Q: What does r2SCAN give for the Si(001) surface with an additional 1 Br, 1 P and 1 Si atoms (configuration 819220)?
A: The total energy change from the initial state is -0.40 eV.

Q: What does our DFT code (LDA) give for the MoN/AlN/GaN stack at −2% strain with a 10-ML-thick barrier and In in monolayer 2 of the channel (remark: planes in order from the GaN)?
A: The carrier density per unit area is 30.8 10¹²/cm², the barrier height (mean) is 1.81 eV, the minimum nitride-plane buckling is 0.57 Å, the 2DEG depth z_2DEG is 3.43 Å and the subband level spacing ΔE_sub is 1.08 eV.

Task: estimate the PBE result for rhombohedral Au11Ba5Cs2Sn2 in R-3m, rhombohedral.
Answer: max. atomic moment 0.09 Bohr magnetons, spontaneous magnetization 0.02 T, magnitude of the spin polarisation of the Fermi-level density of states 8 % and FM stabilisation energy against the most favourable competing order 2 meV per magnetic atom

Q: What does r2SCAN give for monoclinic AlInMgO4 in P2/m, monoclinic?
A: The volume per atom is 11.1 Å³ per atom.

Q: What does r2SCAN give for interstitial H in CaPdCd in Pnma?
A: The interstitial hydrogen binding energy is 0.17 eV, the ΔV_rel(H_i) is 3.4 Å³ and the change in the cell's net magnetic moment due to a single hydrogen interstitial is 0.00 Bohr magnetons.

Q: What does r2SCAN+rVV10 give for rhombohedral Mo2N3Sr in R3m, rhombohedral?
A: The E_form is -0.69 eV atom⁻¹.

Q: What does r2SCAN give for monoclinic Cs2Cu9Se6 in P2/m, monoclinic?
A: The volume per atom is 21.7 Å³ per atom.

In experiments on RbScO2 (P63/mmc), the volume is 14.63 Å³/atom (diffraction).
Q: What does BEEF-vdW give for RbScO2 in R-3m?
A: The volume per atom is 15.2 Å³ per atom.

Q: What does r2SCAN give for rhombohedral As12Bi3Ni13 in R-3m, rhombohedral?
A: The E_form is -0.23 eV atom⁻¹.

Task: estimate the r2SCAN result for the tetragonal BeTa2 (100) surface in I4/mcm, tetragonal.
Answer: E_surf 3.02 J m⁻²

Task: estimate the DFT code (r2SCAN) result for CdTe, doped with 10^18 cm⁻³ Cu and 10^19 cm⁻³ S, grown at 400 °C with anion share 1 (remark: in holes, at the solubility limit).
Answer: log10 doping limit (cm⁻³) 19.18

As measured, LiAl (Fd-3m) has a formation enthalpy of -13 kcal/mol (298 K).
Q: What does r2SCAN+rVV10 give for B2 lithium aluminide?
A: The E_form is -0.08 eV atom⁻¹.

Task: estimate the PBEsol result for trigonal indium(III) arsenate in P3_121, trigonal.
Answer: theoretical smallest direct gap 2.58 eV

Task: estimate the r2SCAN+rVV10 result for the (101) surface of InCl in P4/nmm.
Answer: E_surf 0.23 J m⁻²

Q: What does r2SCAN give for the tetragonal Co2Si2Tb (116) surface in I4/mmm, tetragonal (NSP calculation)?
A: The work function φ is 3.98 eV.

Task: estimate the DFT code (r2SCAN) result for ZnTe with 10^16.15 arsenic dopant atoms per cubic centimetre, synthesized at 800 °C with the anion share set to 0.5.
Answer: log10 of the hole concentration in cm⁻³ 17.99 and supersaturation (μ − μ_sat) -1.21 eV

Q: What does r2SCAN, of the electrons alone, at long wavelengths give for AcAlO3 in Pm-3m?
A: The optical refractive index is 2.034 and the birefringence is 0.000.

Task: estimate the VASP (PBE, rigid bands) result for H|Si5|H at −1% strain with 15×10¹² electrons per cm².
Answer: electric-field-induced band gap shift -49 meV

Task: estimate the r2SCAN+rVV10 result for Ba3Pt2 in P-3m1.
Answer: density 6.75 g cm⁻³, ΔE vs. competing phases 43 meV atom⁻¹, cohesion energy 4.48 eV atom⁻¹ and density of states at the Fermi energy 0.35 per eV per atom

Task: estimate the PBE result for the (100) surface of Ca2IrIn in Fm-3m.
Answer: work function φ 3.21 eV

Task: estimate the r2SCAN result for CaIr3P2 in Imma.
Answer: density 11.82 g cm⁻³, cohesion energy 5.76 eV atom⁻¹ and density of states at the Fermi energy 0.356 per eV per atom

Task: estimate the VASP (PBE, initial state) result for H3C–Si–O–Si(NH)–H dimers at −1% strain.
Answer: N 1s CLS -0.15 eV and ΔE_B(Si 2p) of the right atom 0.44 eV

Task: estimate the r2SCAN result for Nd4Ni2PbSb3 in R3m.
Answer: E_form -0.96 eV atom⁻¹

Task: estimate the r2SCAN result for monoclinic BCuSSe in Cc, monoclinic.
Answer: density 4.99 g cm⁻³, ΔE vs. competing phases 35 meV atom⁻¹ and cohesion energy 4.20 eV atom⁻¹